First-principles data

r2SCAN meta-GGA gives As1 Mg1 Ni1 in R-3m a volume of 15.5 Å³/atom.
r²SCAN+U predicts that HgCrPuO6 in C2/c has a volume of 13.9 Å³/atom.
r2SCAN meta-GGA predicts that Ag1 Au3 Zn8 in Fmmm has a volume of 16.6 Å³/atom.
r2SCAN meta-GGA predicts that YPtCuGa2 in P4/nmm has a volume of 17.8 Å³/atom.
r2SCAN meta-GGA predicts that RaSiH6 in R-3m has a volume of 12.0 Å³/atom.
r2SCAN meta-GGA gives Ba1 Sn2 Zn1 in Cmcm a volume of 29.2 Å³/atom.
r2SCAN meta-GGA gives Y2In3Al3 in Pmmm a volume of 21.8 Å³/atom.
r2SCAN meta-GGA gives Ni1 Rh1 Sn2 in Pmc21 a volume of 17.7 Å³/atom.
r2SCAN meta-GGA predicts that Al4 Ga1 Zn7 in P-3m1 has a volume of 15.2 Å³/atom.
r2SCAN meta-GGA gives Ba2Pd6SiAs in R-3m a volume of 21.3 Å³/atom.
r2SCAN meta-GGA gives As2 Lu1 O8 Rb3 in P-3m1 a volume of 17.0 Å³/atom.
r2SCAN meta-GGA predicts that F12 O1 Tl2 Zr3 in R-3m has a volume of 14.3 Å³/atom. Experiment gives it a volume of 14.28 Å³/atom (293 K, diffraction).
r²SCAN+U gives Br1 O2 Pu1 Sr1 in P21/m a volume of 23.1 Å³/atom.
r²SCAN+rVV10 predicts that Cl7 H15 N6 Ta2 in Cmcm has a volume of 13.3 Å³/atom. Measurements on it find a volume of 12.52 Å³/atom (diffraction).
r2SCAN meta-GGA gives Mg1 Ru2 Si1 in Fm-3m a volume of 13.2 Å³/atom.
r2SCAN meta-GGA predicts that Ba1 Ca2 Cu1 F8 in P-1 has a volume of 15.0 Å³/atom.